Crystal; Space group; Case; Functional; Result; measured
2H-MoS2; P63/mmc; -; G0W0 from r²SCAN (with r²SCAN's spin-orbit coupling added); "calculated least direct gap by G0W0 with spin-orbit coupling 2.02 eV; calculated excess of the least direct gap over the band gap by G0W0 with spin-orbit coupling 0.62 eV"; -
CaCoRhO₄; Pnma, no. 62; -; r²SCAN; volume 10.1 Å³ per atom; -
Al20Si4P15; Pmma; -; r²SCAN; volume 20.7 Å³ per atom; -
YMg₂; Fd3̄m, no. 227; -; r²SCAN; formation energy -0.11 eV per atom; YMg2 (P63/mmc): formation enthalpy = -42.61 kJ/mol (calorimetry)
RbNaNb2Se4; P63/mmc; -; r²SCAN+rVV10; formation energy -1.18 eV per atom; -
D019 Ti₃Sn; -; non-spin-polarized; r²SCAN; volume 17.8 Å³ per atom; -
GeTe₂; I4̄2d, no. 122; -; r²SCAN+rVV10; "shear modulus 10 GPa; Young's modulus 24 GPa"; -
Rb₄Si₅O₁₂; P4₂/n, no. 86; temperature: 300; Boltzmann equation in r²SCAN; "mean lattice thermal conductivity in r2SCAN at 300 K 1.73 W/(m K); lattice thermal conductivity in its worst direction at 300 K by the Boltzmann equation in r2SCAN 1.23 W/(m K); ratio of the best direction's lattice thermal conductivity to the worst's at 300 K by the Boltzmann equation in r2SCAN 2.22; mean width of the phonons, as a share of their frequency, at 300 K by the Boltzmann equation in r2SCAN 2.70 %; share of the lattice thermal conductivity that is tunnelling between modes at 300 K by the Boltzmann equation in r2SCAN 16.00 %"; -
MgAlBiTe; R3m, no. 160; -; G0W0 from r²SCAN (with r²SCAN's spin-orbit coupling added); "calculated least direct gap by G0W0 with spin-orbit coupling 0.77 eV; calculated excess of the least direct gap over the band gap by G0W0 with spin-orbit coupling 0.00 eV"; -
CdSbAs; I2₁2₁2₁, no. 24; -; r²SCANh; magnetic moment 0.00 μB per atom; -
Co₂B; I4/mcm, no. 140; -; r²SCAN; volume 8.6 Å³ per atom; volume = 8.85 Å³/atom (diffraction)
PdPt4S5; Cccm; -; r²SCAN; magnetic moment 0.00 μB per atom; -